Relaxed structures from a DFT study of Cr on In's site in In2O3 (Ia-3); C2-symmetric In site, neutral

They can include metastable forms, forms that only their symmetry keeps from distorting, and reference structures, such as a clean host or a free molecule. Many lattices were held, and may come from another functional.

A supercell with the defect (1 Cr, 31 In and 48 O atoms, net moment 3 μB), relaxed in r2SCAN:
80
Lattice="0 0 -10.1756 0 10.1756 0 10.1756 0 0" pbc="T T T"
In 5.069 0.03 -10.158
In 2.534 2.88 -10.164
In 10.174 5.101 -10.174
In 7.637 7.303 -10.166
In 0.046 0.018 -10.145
In 2.567 8.014 -10.135
O 6.505 3.745 -9.201
O 1.433 6.454 -9.198
O 8.793 8.842 -9.201
O 3.549 1.3 -9.132
O 6.435 0.983 -8.752
O 9.212 1.43 -8.83
O 0.965 3.678 -8.834
O 6.04 6.537 -8.833
O 3.743 4.108 -8.748
O 8.829 6.075 -8.743
O 4.094 8.879 -8.746
O 1.449 9.261 -8.675
In 5.065 2.524 -7.974
In 0.038 7.656 -7.971
Cr 2.926 0 -7.632
In 7.98 0 -7.632
In 2.2 5.088 -7.632
In 7.284 5.088 -7.631
In 0.039 2.52 -7.293
In 5.065 7.652 -7.29
O 1.45 0.915 -6.588
O 4.094 1.298 -6.518
O 8.829 4.1 -6.521
O 3.744 6.068 -6.516
O 6.434 9.192 -6.511
O 6.04 3.639 -6.43
O 0.966 6.497 -6.43
O 9.211 8.746 -6.434
O 8.794 1.334 -6.063
O 1.434 3.721 -6.065
O 6.506 6.43 -6.062
O 3.549 8.876 -6.133
In 2.567 2.162 -5.128
In 7.637 2.872 -5.098
In 5.087 5.087 -5.088
In 10.174 5.075 -5.09
In 2.534 7.296 -5.1
In 7.638 7.969 -5.085
In 5.069 10.146 -5.106
In 0.046 10.157 -5.119
O 6.51 1.332 -4.132
O 3.661 3.727 -4.135
O 8.751 6.427 -4.114
O 1.429 8.823 -4.094
O 0.983 1.421 -3.773
O 3.75 0.958 -3.68
O 9.201 3.654 -3.748
O 6.434 4.112 -3.666
O 1.341 6.055 -3.665
O 4.11 6.517 -3.743
O 6.049 8.743 -3.746
O 8.838 9.206 -3.669
In 5.087 2.541 -2.898
In 0.002 7.636 -2.874
In 2.204 0 -2.544
In 7.293 0 -2.544
In 2.883 5.088 -2.544
In 7.973 5.088 -2.544
In 0.002 2.539 -2.215
In 5.087 7.635 -2.19
O 8.838 0.97 -1.418
O 1.341 4.12 -1.423
O 6.434 6.064 -1.422
O 3.75 9.218 -1.409
O 6.05 1.432 -1.342
O 4.11 3.659 -1.346
O 9.202 6.522 -1.341
O 0.982 8.755 -1.315
O 1.43 1.353 -0.994
O 8.751 3.749 -0.974
O 3.662 6.449 -0.953
O 6.51 8.843 -0.955
In 7.638 2.207 -0.002
In 5.087 5.089 0

A supercell with the defect (1 Cr, 63 In and 96 O atoms, net moment 3 μB), relaxed in r2SCAN:
160
Lattice="-10.1756 -10.1756 0 -10.1756 0 -10.1756 0 -10.1756 -10.1756" pbc="T T T"
O -11.554 -11.516 -19.378
O -14.288 -13.835 -19.008
O -16.606 -16.244 -18.924
In -13.065 -15.268 -17.81
In -12.359 -10.176 -17.807
In -15.259 -12.72 -17.463
In -10.134 -7.654 -17.469
O -8.726 -9.258 -16.764
O -16.259 -19.053 -16.692
O -16.608 -14.293 -16.69
O -13.908 -11.146 -16.691
O -14.315 -16.71 -16.607
O -11.134 -11.605 -16.609
O -18.914 -16.625 -16.241
O -13.837 -13.924 -16.234
O -11.554 -8.836 -16.237
In -12.728 -17.473 -15.265
In -15.265 -15.268 -15.264
In -10.181 -15.269 -15.261
In -17.806 -13.066 -15.262
In -12.713 -12.375 -15.263
In -15.258 -10.175 -15.264
In -10.127 -10.191 -15.295
In -7.608 -8.012 -15.305
In -10.171 -5.096 -15.268
O -13.851 -19.02 -14.305
O -16.69 -16.627 -14.31
O -11.606 -13.922 -14.291
O -8.746 -11.525 -14.278
O -13.827 -8.831 -14.296
O -11.153 -16.696 -13.921
O -16.234 -13.843 -13.912
O -14.292 -11.602 -13.917
O -6.429 -9.217 -13.854
O -9.193 -8.751 -13.945
O -11.142 -6.516 -13.922
O -13.921 -16.239 -13.838
O -19.005 -14.296 -13.839
O -8.836 -14.292 -13.839
O -11.512 -11.141 -13.848
In -15.266 -17.815 -13.071
In -10.18 -12.717 -13.061
In -17.461 -15.263 -12.72
In -12.381 -15.263 -12.72
In -13.06 -10.178 -12.718
In -7.973 -10.175 -12.722
In -2.884 -10.173 -12.721
In -12.373 -5.088 -12.72
In -10.18 -17.81 -12.378
In -15.266 -12.712 -12.368
In -5.085 -12.724 -12.373
In -10.168 -7.633 -12.388
O -11.512 -19.386 -11.591
O -8.836 -16.234 -11.601
O -13.922 -14.288 -11.601
O -16.604 -11.134 -11.585
O -6.428 -11.145 -11.601
O -11.52 -9.2 -11.605
O -8.829 -6.055 -11.6
O -11.153 -13.832 -11.518
O -19.368 -11.6 -11.494
O -9.205 -11.598 -11.516
O -14.301 -8.743 -11.515
O -4.117 -8.749 -11.523
O -6.058 -6.509 -11.527
O -11.142 -3.66 -11.518
O -8.748 -8.828 -11.156
O -11.605 -16.605 -11.148
O -16.69 -13.9 -11.129
O -6.513 -13.922 -11.146
O -13.85 -11.507 -11.134
O -3.652 -11.52 -11.143
O -11.595 -6.429 -11.148
In -7.642 -17.473 -10.162
In -15.266 -15.259 -10.175
In -10.181 -15.258 -10.178
In -12.728 -13.054 -10.174
In -7.631 -12.374 -10.176
In -10.177 -10.172 -10.176
In -5.082 -10.176 -10.175
In -15.287 -10.145 -10.159
In -12.719 -7.968 -10.178
In -2.537 -7.977 -10.176
In -7.63 -7.286 -10.177
In -15.262 -5.092 -10.176
In -10.171 -5.08 -10.171
In -12.704 -2.882 -10.167
In -17.784 -12.34 -10.135
In -20.303 -10.161 -10.144
O -8.752 -13.914 -9.205
O -11.605 -11.513 -9.202
O -6.509 -8.83 -9.208
O -13.845 -6.435 -9.201
O -3.661 -6.427 -9.206
O -8.739 -3.726 -9.198
O -16.806 -8.878 -9.128
O -9.21 -16.677 -8.835
O -11.53 -14.284 -8.751
O -14.315 -13.816 -8.832
O -6.056 -11.601 -8.83
O -13.928 -9.191 -8.753
O -11.152 -8.748 -8.832
O -0.959 -8.747 -8.83
O -9.204 -6.51 -8.831
O -16.259 -11.474 -8.747
O -8.831 -11.143 -8.749
O -3.732 -9.206 -8.749
O -6.432 -6.059 -8.749
O -11.511 -4.109 -8.741
O -8.725 -0.918 -8.675
In -10.178 -12.717 -7.976
In -15.29 -7.653 -7.972
In -5.083 -7.631 -7.976
In -10.133 -2.522 -7.97
In -7.975 -15.262 -7.635
Cr -17.427 -10.175 -7.632
In -12.387 -10.176 -7.632
In -7.286 -10.176 -7.632
In -7.975 -5.089 -7.628
In -2.889 -5.083 -7.629
In -10.178 -7.634 -7.288
In -5.115 -2.523 -7.291
O -13.928 -11.16 -6.51
O -8.831 -9.208 -6.514
O -11.53 -6.067 -6.513
O -1.335 -6.067 -6.522
O -6.431 -4.107 -6.515
O -9.204 -13.841 -6.433
O -11.151 -11.603 -6.432
O -6.056 -8.751 -6.433
O -4.112 -6.516 -6.431
O -9.21 -3.674 -6.428
O -6.509 -11.522 -6.056
O -11.605 -8.838 -6.061
O -8.752 -6.436 -6.058
O -3.67 -3.74 -6.063
O -6.63 -1.298 -6.135
In -12.719 -12.384 -5.086
In -10.177 -10.179 -5.088
In -7.631 -7.977 -5.087
In -2.528 -7.294 -5.096
In -5.086 -5.084 -5.087
In -7.642 -2.878 -5.101
In -5.112 -0.031 -5.105
O -8.748 -11.523 -4.108
O -6.513 -6.43 -4.118
O -1.42 -3.747 -4.115
O -11.52 -11.152 -3.659
O -6.428 -9.206 -3.662
O -9.205 -8.753 -3.747
O -3.739 -6.059 -3.665
O -6.066 -3.653 -3.75
O -4.125 -1.432 -3.748
In -10.168 -12.718 -2.875
In -5.085 -7.628 -2.891
In -7.973 -10.176 -2.542
In -7.294 -5.088 -2.544
O -3.739 -4.116 -1.423
O -6.065 -6.523 -1.338
O -8.746 -8.826 -0.985

A supercell with the defect (1 Cr, 31 In and 48 O atoms, net moment 3 μB), relaxed in HSE06:
80
Lattice="0 0 -10.1514 0 10.1514 0 10.1514 0 0" pbc="T T T"
In 0.045 0.018 -10.122
In 5.058 0.028 -10.133
In 2.53 2.875 -10.14
In 0 5.089 -10.15
In 7.621 7.284 -10.142
In 2.56 7.995 -10.113
O 6.49 3.736 -9.177
O 1.43 6.44 -9.175
O 8.773 8.82 -9.176
O 3.547 1.301 -9.114
O 9.19 1.425 -8.809
O 0.967 3.671 -8.812
O 6.029 6.52 -8.811
O 6.421 0.982 -8.732
O 3.735 4.096 -8.728
O 8.808 6.061 -8.725
O 4.081 8.856 -8.725
O 1.444 9.235 -8.659
In 5.054 2.517 -7.956
In 0.039 7.637 -7.952
Cr 2.915 0 -7.614
In 7.964 0 -7.614
In 2.195 5.076 -7.614
In 7.267 5.076 -7.613
In 0.039 2.515 -7.275
In 5.054 7.634 -7.272
O 1.445 0.916 -6.568
O 4.082 1.295 -6.502
O 8.808 4.09 -6.503
O 3.736 6.055 -6.499
O 6.421 9.169 -6.495
O 6.028 3.631 -6.416
O 0.967 6.481 -6.415
O 9.19 8.726 -6.418
O 8.774 1.332 -6.051
O 1.43 3.711 -6.052
O 3.547 8.851 -6.114
O 6.491 6.415 -6.049
In 2.56 2.156 -5.114
In 7.621 2.868 -5.085
In 0 5.063 -5.078
In 5.076 5.074 -5.076
In 2.529 7.277 -5.088
In 7.62 7.951 -5.073
In 0.045 10.134 -5.105
In 5.058 10.124 -5.094
O 6.495 1.331 -4.121
O 3.656 3.717 -4.124
O 8.733 6.412 -4.103
O 1.425 8.801 -4.083
O 0.982 1.415 -3.762
O 3.741 0.957 -3.672
O 9.18 3.647 -3.738
O 6.421 4.101 -3.658
O 1.34 6.042 -3.657
O 4.1 6.499 -3.733
O 6.037 8.724 -3.736
O 8.816 9.181 -3.661
In 5.077 2.535 -2.892
In 0.003 7.618 -2.869
In 2.199 0 -2.538
In 7.275 0 -2.538
In 2.88 5.076 -2.538
In 7.957 5.076 -2.538
In 0.003 2.534 -2.207
In 5.076 7.616 -2.183
O 8.816 0.97 -1.415
O 1.34 4.109 -1.418
O 6.421 6.05 -1.418
O 3.741 9.195 -1.404
O 6.037 1.427 -1.339
O 4.1 3.652 -1.344
O 9.181 6.505 -1.338
O 0.982 8.736 -1.313
O 1.426 1.35 -0.993
O 8.733 3.739 -0.973
O 3.657 6.435 -0.952
O 6.494 8.82 -0.954
In 7.62 2.2 -0.003
In 5.076 5.077 0

A supercell with the defect (1 Cr, 31 In and 48 O atoms, net moment 3 μB), relaxed in PBEsol:
80
Lattice="0 0 -10.1698 0 10.1698 0 10.1698 0 0" pbc="T T T"
In 5.066 0.031 -10.152
In 2.534 2.878 -10.155
In -0.001 5.098 -10.167
In 7.635 7.297 -10.16
In 0.049 0.019 -10.138
In 2.566 8.012 -10.13
O 6.5 3.742 -9.193
O 1.433 6.452 -9.192
O 8.793 8.837 -9.194
O 3.542 1.29 -9.115
O 9.207 1.428 -8.825
O 0.967 3.677 -8.828
O 6.038 6.533 -8.829
O 6.433 0.984 -8.749
O 3.743 4.102 -8.743
O 8.825 6.074 -8.739
O 4.082 8.887 -8.732
O 1.457 9.263 -8.666
In 5.062 2.521 -7.969
In 0.042 7.654 -7.968
In 7.98 0 -7.627
In 2.198 5.085 -7.627
In 7.279 5.085 -7.627
Cr 2.93 10.168 -7.628
In 0.043 2.516 -7.286
In 5.062 7.649 -7.286
O 1.458 0.908 -6.587
O 4.081 1.285 -6.523
O 8.825 4.095 -6.516
O 3.743 6.068 -6.511
O 6.432 9.185 -6.506
O 6.037 3.637 -6.426
O 0.968 6.492 -6.427
O 9.205 8.742 -6.43
O 8.793 1.332 -6.06
O 1.433 3.718 -6.062
O 6.501 6.427 -6.061
O 3.54 8.88 -6.143
In 2.566 2.157 -5.125
In 7.635 2.872 -5.095
In 5.085 5.084 -5.085
In 10.169 5.072 -5.087
In 2.534 7.292 -5.099
In 7.634 7.966 -5.083
In 5.066 10.14 -5.104
In 0.049 10.15 -5.117
O 6.505 1.331 -4.13
O 3.662 3.725 -4.132
O 8.748 6.423 -4.111
O 1.429 8.817 -4.09
O 0.984 1.418 -3.77
O 3.75 0.958 -3.679
O 9.196 3.654 -3.745
O 6.432 4.109 -3.665
O 1.342 6.054 -3.665
O 4.107 6.513 -3.741
O 6.047 8.739 -3.744
O 8.834 9.2 -3.669
In 5.085 2.54 -2.898
In 0.003 7.632 -2.874
In 2.203 0 -2.542
In 7.288 0 -2.543
In 2.884 5.085 -2.543
In 7.971 5.085 -2.543
In 0.003 2.538 -2.211
In 5.085 7.63 -2.186
O 8.834 0.97 -1.415
O 1.342 4.116 -1.419
O 6.432 6.061 -1.42
O 3.75 9.211 -1.407
O 6.048 1.43 -1.341
O 4.107 3.657 -1.344
O 9.197 6.517 -1.34
O 0.984 8.752 -1.314
O 1.43 1.352 -0.994
O 8.749 3.747 -0.975
O 3.662 6.446 -0.954
O 6.505 8.838 -0.954
In 7.635 2.204 -0.002
In 5.085 5.085 0
